DFT results

Compound; Space group; Case; expt.; Functional; Computed band gap [eV]
TiGe2O6; C2; (001) surface, 17.3 Å film; -; revPBE; 3.6
tungsten molybdenum sulfide WMo2S6; -; freestanding sheet; -; DFT-PBE; 1.6
gallium nitride GaN; -; (10-10) surface, 11.0 Å thick; bulk GaN (P63mc): band gap = 3.39 eV (bulk); PBE0@PBE; 3.6
lanthanum iodide LaI3; R-3; freestanding sheet, 1L; bulk LaI3 (Cmcm): band gap = 3.3 eV; PBE+D3(BJ); 3.1
ZnAl2Se4; Fd-3m; -; ZnAl2Se4 (I-4): band gap = 3.52 eV (13 K, optical energy gap); DFT-HSE06; 2.5
Al2SeS; Pmn21; (100) surface, 7.5 Å film; -; DFT (LDA); 1.2
hafnium zirconium oxide HfZrO4; I41/a; -; -; DFT-PBE; 4.4
lithium gallium sulfide LiGaS2; P-3m1; (10-10) surface, 18.3 Å thick; bulk LiGaS2 (Pna21): band gap = 4.15 eV; HSE06@PBE; 2.2
HfSSe; P3m1; freestanding sheet, number of layers: 2; -; HSE06@PBE; 1.4
GaAlAsSb(11-20) surface; P3m1; 4.2 Å thick; -; DFT-HSE06; 2.3
HfGeSiN4; Cc; -; -; HSE06@PBE; 2.8
tungsten molybdenum oxide WMoO6; Pm; -; -; HSE06@PBE; 3.0
platinum chromium antimonide PtCrSb2; -; film, in (10-10) orientation,, around 7 angstroms thick, outermost antimony swapped out for arsenic; -; DFT (LDA); 0.0
chalcopyrite CuInTe2(110) surface; -; 8.9 Å thick; bulk CuInTe2 (I-42d): band gap = 1.0 eV; DFT-PBEsol; 0.7
beryllium zirconium boride BeZrB; -; film, in (11-20) orientation,, ~8 Å thick, indexed on the ordered crystal's axes, outermost Be replaced by Mg; -; DFT-PBEsol; 0.0
B5N2P3; Imm2; -; -; DFT-PBE; 0.6